Computed values

crystal & space group & case & measured & method & calculated electronic band gap [eV] \\
\hline
AlFeHfMo & P4mm, no. 99 & - & - & PBEsol+DMFT & 0.0 \\
NiLaO$_3$ & Imma, no. 74 & applied [010]–[001] shear of +0.75% & unstrained NiLaO3 (phase not stated): band gap 0 eV (metallic, no gap) & AM05 & 0.0 \\
Ga$_3$Ag$_2$Ca & P6/mmm, no. 191 & fixed CaCu$_2$Ga$_3$ cell & - & PBEsol & 0.0 \\
HgMgTe$_2$ & Cm, no. 8 & - & - & HSE06 & 1.4 \\
GaLiSSe & I2$_1$2$_1$2$_1$, no. 24 & - & - & HSE06 & 3.7 \\
Ga2SbAs & Cm & - & GaAs0.5Sb0.5 (alloy, F-43m): band gap 0.81 eV & HSE06 & 0.5 \\
Cd5HgSe4Te2 & P3m1 & +4.5% uniaxial strain along [11-20] & - & HSE06 & 0.5 \\
PtZrGe & F-43m, no. 216 & - & - & PBEsol & 1.2 \\
AlCuSeTe & I2$_1$2$_1$2$_1$, no. 24 & - & - & evGW0@r2SCAN & 1.7 \\
stannite SnCdCu$_2$S$_4$ & I-42m, no. 121 & +1.2% [001] uniaxial strain & unstrained SnCdCu2S4 (stannite, I-42m): band gap 1.29 eV (direct) & PBE0 & 1.9 \\
PbLaO$_2$Br & I4mm, no. 107 & - & - & rSCAN & 3.4 \\
Cu₂SnSTeSe & P2₁ & - & - & HSE06 & 0.4 \\
Cu$_6$AgPt & P4/mmm, no. 123 & - & - & r2SCAN-L & 0.0 \\
Ruddlesden-Popper SnBa$_2$O$_4$ & I4/mmm, no. 139 & - & - & DD-r2SCANH & 5.3 \\
SnTi$_2$O$_6$ & P-31m, no. 162 & - & - & DD-r2SCANH+SOC & 4.0 \\
Ta$_2$Ca$_2$O$_7$ & C2/m, no. 12 & - & - & GW (G0W0 from HSE06) & 7.1 \\
V & Im-3m & - & band gap 0 eV (a metal, no gap) & HSE12 & 0.0 \\
LaRh2Si2N & I4/mmm & +4.5% biaxial strain in the (100) plane & - & HISS & 0.0 \\
PdTi$_8$ & I4/mmm, no. 139 & - & - & HSE06 & 0.0 \\
KGdTe2 & R-3m & +1.6% uniaxial strain along [0001], other dimensions held & - & HSE06 & 1.7 \\
PtRh$_5$ & P4/mmm, no. 123 & - & - & rVV10 & 0.0 \\
Mg$_2$GeO$_4$ & Fd-3m, no. 227 & +3% [001] uniaxial strain & Mg2GeO4 (spinel, Fd-3m): optical gap 5.1 eV (film, spectroscopic ellipsometry) & GLLB-SC & 6.1 \\
Mo$_3$SSe$_4$Te & Cm, no. 8 & (100) biaxial strain, ε$_∥$ = -3.6%, ε$_⊥$ = 0 & - & HSE06+D3(BJ) & 1.3 \\
MoNb$_7$Ti$_4$ & I4/mmm, no. 139 & - & - & LDA & 0.0 \\
VNbCN & P-6m2, no. 187 & - & - & HSE12s & 0.0 \\
Fe$_3$YLa$_2$Si$_6$ & C2/m, no. 12 & applied [100]–[010] shear of +1.12% & - & r2SCAN & 0.0 \\
Ga3Al2P2Bi3 & R3m & on the lattice of Ga3Al2P2Sb3 & - & HSE12s+SOC & 0.0 \\
Ga3AlPAs3 & R3m & at 6 GPa & - & B3PW91 & 2.4 \\
YZnCa$_2$ & P4mm, no. 99 & - & - & PBEsol & 0.0 \\
Ti$_3$GeO$_8$ & Pmmm, no. 47 & - & - & GW (G0W0 from r2SCAN) & 3.0 \\
CaBa & Cmmm, no. 65 & fixed BaSr cell & - & HSE06 & 0.0 \\
ZnPd$_3$ & Pmmm, no. 47 & fixed Rh$_3$Zn cell & - & r2SCAN & 0.0 \\